Computed values

InGaAlAs3(10-10) slab [P6_3mc, No. 186], 10.6 Å film; r²SCAN; calculated band gap 1.2 eV
MgZrN2(11-20) slab [R-3m, No. 166], 6.4 Å film; rVV10; calculated band gap 1.6 eV
BiS2 (bismuth disulfide) [C2/m, No. 12]; PBE0@PBE; calculated band gap 2.2 eV [measured: band gap 1.1 eV (monoclinic high-pressure phase, powder, UV-Vis-NIR spectroscopy)]
LaGa2(11-20) slab [P6/mmm, No. 191], 10.7 Å film; LDA; calculated band gap 0.0 eV [measured: bulk LaGa2 (P6/mmm): band gap 0 eV (a metal, no gap)]
NbWO4(100) slab [P-42_1m, No. 113], 9.9 Å film; r²SCAN (remark: doubtful: so small a gap may close between the k-points); calculated band gap 0.1 eV
C11b tungsten silicide(101) slab, 6.0 Å film; LDA; calculated band gap 0.0 eV [measured: WSi2 (hexagonal, P6222): band gap 0.4 eV (film, resistivity vs temperature)]
FeN (iron mononitride), (110) thin film, about 9 Å thick, with Ni for the outermost Fe; revPBE; calculated band gap 0.0 eV
FePdB2 [Pmn2_1, No. 31]; HSE06; calculated band gap 0.4 eV
Ga4AlAs2PSb2 [Cm, No. 8]; LDA; calculated band gap 0.5 eV
GaN (gallium mononitride), (10-10) facet, 8.3 Å film; GLLB-SC; calculated band gap 3.2 eV [measured: bulk GaN (hexagonal, P63mc): band gap 3.4 eV]
MgCdSTe [R3m, No. 160]; HSE06; calculated band gap 1.6 eV
WMoTeS3 [P3m1]; HSE06; calculated band gap 0.9 eV
ScAl5N6 [P31m, No. 157]; HSE06; calculated band gap 5.2 eV
Ba3SiO5 [I4/mcm]; PBE0; calculated band gap 5.7 eV
CuPt-ordered InGaSb2 [R3m], (11-20) surface, 4.5 Å film; GGA-PBE; calculated band gap 1.0 eV [measured: bulk Ga0.5In0.5Sb (alloy, F-43m): band gap 0.43 eV]
In3PAs2 [Imm2, No. 44]; r²SCAN; calculated band gap 0.6 eV [measured: In3PAs2 (alloy, F-43m): band gap 0.7 eV (0 K, transmission edge and photoluminescence)]